Simulation summary

WC run on BaCrS₂ (No. 129), ε_biax = +3% in the (001) plane finished: net moment = 1.00 μB per atom
LDA run on TiVSn₂S₈ (No. 10) finished: net moment = 0.06 μB per atom
r2SCAN+SOC run on CeAg₃As₂ (No. 164), at the lattice parameters of CeAg₃Sb₂ finished: net moment = 0.16 μB per atom
r2SCAN+rVV10 run on Ba₂VO₃H (No. 71), at a pressure of 3 GPa finished: net moment = 0.00 μB per atom
v2-sregTM run on Fe₂Mn (No. 71) (remark: not the ground state; doubtful) finished: net moment = 0.68 μB per atom
PBEsol run on Ru₃Co₅ (No. 25) finished: net moment = 0.59 μB per atom
PBEsol run on AgCo₄ (No. 87), at the lattice parameters of IrCo₄ finished: net moment = 1.27 μB per atom
r2SCAN run on CrIr2Ni (I-4m2) finished: net moment = 0.00 μB per atom
PBEsol run on AgFeRh₄Al₂ (No. 123) finished: net moment = 0.55 μB per atom
r2SCAN run on MnZn₃Te₄ (No. 160), ↑↑ spin arrangement finished: net moment = 0.62 μB per atom
HSE06 run on Pd₃Co₂ (No. 65) finished: net moment = 1.06 μB per atom
PBEsol run on NiTiO3 (R32), R32 order with 88% unlike pairs (remark: not the ground state) finished: net moment = 0.40 μB per atom [expt.: NiTiO3 (R-3): saturation moment per atom 0.446 μB (in a saturating field, 1.5 K, pulsed-field magnetisation)]
TASK run on Mg3ZnV2O8 (R-3m) finished: net moment = 0.14 μB per atom
LDA run on U₂N₂Te (No. 139), under +5.4% shear between [100] and [001] finished: net moment = 0.79 μB per atom
vdW-DF2 run on Co₄Ni₃Pt (No. 10) finished: net moment = 1.11 μB per atom
SCAN run on Ca2MnI6 (R-3) finished: net moment = 0.56 μB per atom
HSE06 run on CsLiFeS₂ (No. 67), ↑↑ spin arrangement finished: net moment = 0.80 μB per atom
LDA+U run on CuS₂O₇ (No. 2), at a pressure of 9 GPa finished: net moment = 0.10 μB per atom
r2SCAN run on MnFe4Co4Ni (P4mm) finished: net moment = 2.12 μB per atom
WC run on Cu3Au-type MnPt₃ finished: net moment = 1.04 μB per atom [expt.: saturation moment per atom 1.03 μB (Cu3Au type, 77 K)]
HSE06 run on Sn₃VSe₃Te₅ (No. 156) finished: net moment = 0.16 μB per atom
mBEEF run on KFeO₃ (No. 221), ↑↑ spin arrangement finished: net moment = 0.87 μB per atom
r2SCAN+D3(BJ) run on HfZrMoTiO₈ (No. 16), uniaxial strain ∥ [010]: +1.6% finished: net moment = 0.17 μB per atom
LDA run on RbPrS2 (R-3m), +1.5% biaxial strain in the (0001) plane, other dimensions held finished: net moment = 0.50 μB per atom